{"compound": "YSc2In2N5", "space_group": "I4/mmm", "method": "HSE06", "cell volume per atom [Å³ per atom]": 12.5}
{"compound": "Nb2CSe2", "space_group": "R-3m", "method": "HSE06+D3(BJ)", "N(E) within ~0.2 eV of EF [states/eV per atom]": 0.186}
{"compound": "PbTe", "space_group": "P6_3/mmc", "observed": "PbTe (Fm-3m): volume = 33.73 Å³/atom (diffraction)", "method": "PET-OMat-S (machine-learned potential)", "cell volume per atom [Å³ per atom]": 36.0}
{"compound": "Cu6SnWSe4S4", "space_group": "Imm2", "system": "+1.6% biaxial strain in the (010) plane", "method": "TM", "theoretical minimum direct band gap [eV]": 0.424}
{"compound": "GaSiO3", "space_group": "P-31m", "method": "BEEF-vdW", "bulk elastic modulus [GPa]": 139}
{"compound": "Al3BN2P2", "space_group": "P3m1", "method": "RPA@r2SCAN", "formation energy [eV per atom]": -0.81}
{"compound": "ScPdNi4", "space_group": "F-43m", "system": "uniaxial strain ∥ [110]: -3%", "method": "PBEsol", "remark": "without LO-TO splitting", "top zone-centre optical mode [cm-1]": 394}
{"compound": "ZrMoS4", "space_group": "Pm", "system": "+3% biaxial strain in (001), no Poisson relaxation", "method": "rVV10", "theoretical energy band gap [eV]": 0.00}
{"compound": "Cu2ZnSiS2Se2", "space_group": "Fmm2", "method": "MACE-MPA-0 (machine-learned potential)", "formation energy [eV per atom]": -0.47}
{"compound": "Ti2NbSi2", "space_group": "P4/mbm", "method": "r2SCAN", "phonon contribution to the basal-plane electrical resistivity at 300 K [μΩ cm]": 21.72, "300 K lattice-scattering resistivity along c [μΩ cm]": 15.21, "λe-ph": 0.230, "average distance an electron travels between collisions at 300 K [nm]": 9.608}
{"compound": "LaCuO2", "space_group": "P6_3/mmc", "system": "(0001) plane strained biaxially by +0.5%", "observed": "unstrained LaCuO2 (R-3m): volume = 18.10 Å³/atom (diffraction)", "method": "AM05", "cell volume per atom [Å³ per atom]": 18.1}
{"compound": "Ti3InN", "space_group": "Pm-3m", "system": "+2% biaxial strain in (001), no Poisson relaxation", "method": "PBEsol", "strain energy [meV per atom]": 11.14, "⟨σ∥⟩ (tension positive) [GPa]": 6.142}
{"compound": "Zr2GaP", "space_group": "Cmcm", "method": "HSE06", "cell volume per atom [Å³ per atom]": 18.8}
{"compound": "TiTa4Mo", "space_group": "C2/m", "system": "under uniaxial strain of +1.5% in the [100] direction, other dimensions fixed", "method": "PET-OMat-S (machine-learned potential)", "lowest zone-center optical phonon frequency (negative if imaginary) [cm-1]": 94.51}
{"compound": "Fr2Mn2BrCl5", "space_group": "Amm2", "system": "uniaxial strain ∥ [100]: +0.8%", "method": "HSE06", "remark": "not the ground state", "cell volume per atom [Å³ per atom]": 32.1}
{"compound": "InGaTe", "space_group": "P3m1", "method": "HSE06", "lowest zone-center optical phonon frequency (negative if imaginary) [cm-1]": 61.69}
{"compound": "BeCdSn2As4", "space_group": "I-4", "method": "r2SCAN", "bulk elastic modulus [GPa]": 62}
{"compound": "Mo2Ru3Ir2Rh", "space_group": "Amm2", "method": "HSE06", "cell volume per atom [Å³ per atom]": 13.8}
{"compound": "MgSe", "space_group": "P4_2/mnm", "observed": "MgSe (zinc blende, F-43m): band gap = 4.05 eV (300 K)", "method": "BEEF-vdW", "theoretical energy band gap [eV]": 2.66}
{"compound": "LaPtNiSn", "space_group": "R3m", "method": "PBEsol", "remark": "without LO-TO splitting", "top zone-centre optical mode [cm-1]": 208}
{"compound": "Ta2Se", "space_group": "P4/nmm", "method": "LDA", "formation energy [eV per atom]": -0.48}
{"compound": "Ti3Mo3AgAl", "space_group": "R3", "method": "r2SCAN+D3(BJ)", "N(E) within ~0.2 eV of EF [states/eV per atom]": 1.093}
{"compound": "CSi7", "space_group": "Pmm2", "method": "PET-OMAD-S (machine-learned potential)", "isotropic shear modulus μ (Hill approximation) [GPa]": 59.42, "polycrystalline Young's modulus (Hill) [GPa]": 149.7, "Poisson's ratio νH in the Hill approximation": 0.260, "empirically estimated Vickers hardness [GPa]": 8.972, "longitudinal wave velocity of the polycrystalline aggregate [km/s]": 8.504, "aggregate shear-wave velocity VS [km/s]": 4.845}
{"compound": "spinel MgGa2O4", "method": "r2SCAN", "formation energy [eV per atom]": -2.41}
{"compound": "BaSr2ZrAl2O9", "space_group": "P-3m1", "system": "(0001) plane strained biaxially by +1%", "method": "HSE12+SOC", "cell volume per atom [Å³ per atom]": 12.3}
{"compound": "HgZn2CdSSe3", "space_group": "Cm", "system": "(001) plane strained biaxially by +1.5%", "method": "BEEF-vdW", "strain energy [meV per atom]": 2.205, "⟨σ∥⟩ (tension positive) [GPa]": 0.955}
{"compound": "Ta5Ru", "space_group": "Cmmm", "method": "HSE06", "formation energy [eV per atom]": -0.25}
{"compound": "HfZrRu2Sb2", "space_group": "P-4m2", "method": "optB88-vdW", "cell volume per atom [Å³ per atom]": 21.4}
{"compound": "TaNb3AsBi3", "space_group": "Pmm2", "system": "uniaxial strain ∥ [010]: -1.2%", "method": "MACE-MPA-0 (machine-learned potential)", "strain energy [meV per atom]": 0.528, "applied uniaxial stress (σ > 0 for tension) [GPa]": -0.653}
{"compound": "LuFCl2", "space_group": "C2/c", "system": "under 12 GPa", "method": "r2SCAN", "cell volume per atom [Å³ per atom]": 17.0}
{"compound": "β-HfMo2O8", "system": "(001) plane strained biaxially by +1%", "method": "r2SCAN", "strain perpendicular to the (001) plane [%]": -0.724}
{"compound": "InGaTe2S", "space_group": "Cm", "method": "BEEF-vdW", "formation energy referenced to the Cmc21 phases of InGaTe3 and InGaS3 [meV per atom]": 55.99}